DFT (r2SCAN) predicts that an ordered Ta0.5Nb0.5N(0 1 0) slab in Imm2 (8.6 Å thick layer) has a workfunction of 4.75 eV.
RPBE predicts that a (0001) film of WSi2 (about 9 Å thick, with Sn for the outermost Si) has a workfunction of 3.49 eV.
DFT (PBEsol) gives an InNi2Ti2(1 0 0) slab in P42/mnm (10.3 Å thick layer) a workfunction of 3.87 eV.
DFT (PBEsol) predicts that a Ti4CN(1 0 0) slab in Cmmm (10.6 Å thick layer) has a workfunction of 3.11 eV.
DFT (PBEsol) predicts that a sheet of TaSnS4 in P2/m (1 layer) has a workfunction of 5.58 eV.
DFT (PBEsol) gives an AgMg2Li(1 1 0) slab in Fm-3m (11.8 Å thick layer) a workfunction of 3.93 eV.
DFT-LDA gives a (010)-oriented film of ReTi (roughly 9 Å in thickness, a {110} face of the cubic parent, outermost titanium substituted with niobium) a workfunction of 5.05 eV.
DFT (PBE) gives an ordered Mo0.75W0.25Si2(0 1 0) slab in Immm (11.7 Å thick layer) a workfunction of 4.51 eV.
DFT (PBE) gives a GST-124(10-11) slab in R-3m (11.0 Å thick layer) a workfunction of 4.77 eV.
DFT (PBE) predicts that the (0001) surface of GaP in R-3m (19.3 Å film) has a workfunction of 4.54 eV. As measured, GaP (F-43m) has a work function of 4.7 eV.
DFT (PBEsol) gives a NiSi2P3(1 0 0) slab in Imm2 (10.5 Å thick layer) a workfunction of 5.31 eV.
DFT (PBEsol) predicts that a hexagonal close-packed lanthanum metal(10-10) slab (6.3 Å thick layer) has a workfunction of 3.07 eV. When La (α, hexagonal, P63/mmc) is measured, the work function is 3.5 eV.
DFT (PBEsol) predicts that the (11-20) surface of BaSrGa3Al in P3m1 (4.4 Å film) has a workfunction of 2.97 eV.
DFT (PBE) gives a Cu2La(11-20) slab in P6/mmm (4.3 Å thick layer) a workfunction of 3.23 eV.
vdW-DF-cx predicts that a free-standing 2D crystal of graphite (carbon) in P63/mmc (3-layer-thick film) (remark: doubtful) has a workfunction of 4.58 eV. Measurements on C (graphene, P63/mmc) find a work function of 4.34 eV (monolayer, film).
DFT (PBE) predicts that the (100) surface of HfNi2Si2 in I4/mmm (3.7 Å film) has a workfunction of 4.54 eV.
DFT-LDA gives a Zr2N(1 0 0) slab in P42/mnm (10.7 Å thick layer) a workfunction of 2.79 eV.
r²SCAN+rVV10 predicts that a BiSn3Ni3(0 1 0) slab in Cm (6.1 Å thick layer) has a workfunction of 4.51 eV.
DFT-LDA predicts that a free-standing 2D crystal of ScCuAsCl in R3m (3-layer-thick film) (remark: doubtful) has a workfunction of 3.87 eV.
DFT (PBE) predicts that an AlNiRuTi(1 1 0) slab in P4mm (4.3 Å thick layer) has a workfunction of 4.64 eV.
DFT (r2SCAN) gives an ordered W0.5Mo0.5Si2(1 0 0) slab in Cmmm (9.0 Å thick layer) a workfunction of 4.25 eV.
DFT (PBEsol) gives a hcp technetium(10-10) slab in P63/mmc (7.1 Å thick layer) a workfunction of 4.63 eV. Measurements on Tc (P63/mmc) find a work function of 4.88 eV (polycrystal).
DFT (r2SCAN) gives a Ga4Ti2Y(1 0 1) slab in I4/mmm (12.5 Å thick layer) a workfunction of 4.51 eV.
PBE+D3(BJ) predicts that a sheet of ZrPI in P3m1 (4 layers) (remark: doubtful) has a workfunction of 6.38 eV.